DFT (r2SCAN) run on TiU2 (No. 191) finished: magnetic moment = 0.00 μ_B/atom
DFT (r2SCAN) run on TaTlF6 (No. 148) finished: volume per atom = 19.5 Å^3/atom
G₀W₀@r²SCAN run on rhombohedral WLaN3 finished: min. E_g^dir (G0W0, r2SCAN start) = 2.12 eV, r2SCAN-based G0W0 direct–fundamental gap difference = 0.18 eV; vs expt.: smallest direct gap = 2.2 eV (powder)
DFT (PBE) run on Os3Ni3W2 (No. 187) finished: magnetic moment = 0.00 μ_B/atom
DFT (r2SCAN) run on LiScC2O6 (No. 148) finished: ΔH_f = -2.25 eV/atom
r²SCAN+rVV10 run on YCs2I2Cl4 (No. 139) finished: ΔH_f = -2.01 eV/atom
DFT (r2SCAN) run on Tc3P (I-42m) finished: ΔH_f = -0.38 eV/atom
DFT (PBE) run on TiCl3 (No. 62) finished: calculated density = 2.31 g/cm³, formation energy with respect to competing phases = 189 meV/atom, E_coh = 3.88 eV/atom, N(E_F) = 0.50 per eV per atom; vs expt.: TiCl3 (phase not stated): density = 2.66 g/cm³ (298 K, printed as relative density), cohesive energy = 3.93 eV per atom (heats of formation)
DFT (r2SCAN) run on NaSbTe2 (Cc) finished: magnetic moment = 0.00 μ_B/atom
r²SCAN+rVV10 run on Bi2CeLi (No. 129) finished: volume per atom = 27.6 Å^3/atom
r²SCAN+rVV10 run on In2BiTe2 (No. 164) finished: ΔH_f = -0.33 eV/atom
r²SCAN+rVV10 run on ZnKAs (No. 187) finished: shear modulus = 26 GPa, Young's modulus = 64 GPa
r²SCAN+U run on FeAlAs2O8 (Pmmm) finished: calculated lowest direct bandgap = 1.92 eV
G₀W₀@r²SCAN, before the exciton run on LuB3O6 (Pca21) finished: calculated E_g (G0W0, no excitonic correction) = 8.88 eV
DFT (r2SCAN) run on CuScSi (No. 62) finished: bulk elastic modulus = 121 GPa
r²SCAN+rVV10 run on tetragonal ReK2Cl6 (No. 128) finished: calculated density = 3.44 g/cm³, formation energy with respect to competing phases = -103 meV/atom, E_coh = 3.60 eV/atom; vs expt.: ReK2Cl6 (J1_1 type, Fm-3m): density = 3.32 g/cm³ (X-ray density)